DFT results

1. PdPtRb4C4 in P-3m1: PBE0@PBE theoretical direct gap Eg,dir 3.035 eV
2. Cd4SeTe3 in Cm: DFT (PBE) theoretical direct gap Eg,dir 0.401 eV
3. wurtzite ZnO in P63mc: r2SCAN+D3(BJ) theoretical direct gap Eg,dir 1.160 eV; vs lab value: band gap = 3.37 eV (powder, 10 K, photoluminescence)
4. Mg2PCl in R3m, (0001) biaxial strain, ε∥ = +2.4%, ε⊥ = 0: DFT (PBEsol) theoretical direct gap Eg,dir 0.231 eV
5. PbCsBr3 in Amm2: WC theoretical direct gap Eg,dir 1.582 eV
6. GaSc2Y2N5 in R3m: DFT (PBEsol) theoretical direct gap Eg,dir 1.049 eV
7. In2AlPAs2 in Cm: HSE06@PBE theoretical direct gap Eg,dir 1.564 eV
8. B2Te5 in I4/m: DFT (PBEsol) theoretical direct gap Eg,dir 0.897 eV
9. β-Si3N4 in P63/m: PBE0@PBE theoretical direct gap Eg,dir 6.745 eV; vs lab value: Si3N4 (γ, spinel, Fd-3m): band gap = 5.05 eV (direct)
10. GaTe, sheet: r2SCAN meta-GGA theoretical direct gap Eg,dir 1.692 eV
11. rocksalt BaS in Fm-3m, +2% [110] uniaxial strain: GW (G₀W₀@LDA) theoretical direct gap Eg,dir 3.590 eV; vs lab value: unstrained BaS (NaCl structure, Fm-3m): smallest direct gap = 3.94 eV (2 K, at X)
12. antifluorite Na2Se in Fm-3m: HSE06 hybrid DFT theoretical direct gap Eg,dir 3.199 eV